First-principles data

LaTeF (P63/mmc) / vdW-DF3-opt1 / calculated minimum vertical band gap: 0.910 eV
GaAlB2N4 (Cm) / WC / calculated minimum vertical band gap: 4.052 eV
BaLaS2F (P4/nmm), under biaxial strain of +1% in the (100) plane / optB86b-vdW / calculated minimum vertical band gap: 0.599 eV
Sb2SnSe5 (P1) / evGW@r²SCAN / calculated minimum vertical band gap: 2.784 eV
CaCd2Sb2 (P-3m1), P = 8 GPa / HSE06 / calculated minimum vertical band gap: 1.170 eV
scheelite-type LuVO4 / optB86b-vdW / calculated minimum vertical band gap: 2.407 eV [measured: LuVO4 (I41/amd): band gap = 3.79 eV (normal-incidence reflectance maximum)]
SiO2 (P6_322), shear strain of +2.25% between the [11-20] and [1-100] directions / GW (G0W0@HSE06) / calculated minimum vertical band gap: 9.278 eV [measured: unstrained SiO2 (P42/mnm): optical gap = 8.75 eV (single crystal, 290 K, optical absorption threshold)]
KGaSnS4 (I-4) / rev-vdW-DF2 / calculated minimum vertical band gap: 2.286 eV [measured: KGaSnS4 (cubic, Pa-3): band gap = 2.1 eV]
In4AlGaP2As4 (Cm), under biaxial strain of +0.75% in the (001) plane / HSE06 / calculated minimum vertical band gap: 0.846 eV / energy relative to the unstrained structure: 1.290 meV per atom / ⟨σ∥⟩ (tension positive): 1.062 GPa
NaICl2 (C2/c), under biaxial strain of +2% in the (001) plane / PBEsol / calculated minimum vertical band gap: 1.592 eV
BiIn2SbTe6 (Pm), under biaxial strain of -1.5% in the (001) plane / TM (remark: doubtful: the gap is so narrow that the bands may be crossed or inverted) / calculated minimum vertical band gap: 0.324 eV
CsSrF3 (R3c), lattice fixed to that of CsBaF3 / GW (G0W0@PBEsol) / calculated minimum vertical band gap: 8.928 eV
α-AgGaO2, -2% [0001] uniaxial strain / r²SCAN+D4 / calculated minimum vertical band gap: 2.599 eV [measured: unstrained AgGaO2 (Pna21): band gap = 2.19 eV (powder)]
Al4PAs3 (Amm2), P = 4 GPa / SCAN0 / calculated minimum vertical band gap: 2.886 eV
bcc SF6, P = 2 GPa / HSE06+D3 / calculated minimum vertical band gap: 9.374 eV
Cs2HgSnTe4 (I-42m) / HSE06@PBE / calculated minimum vertical band gap: 1.775 eV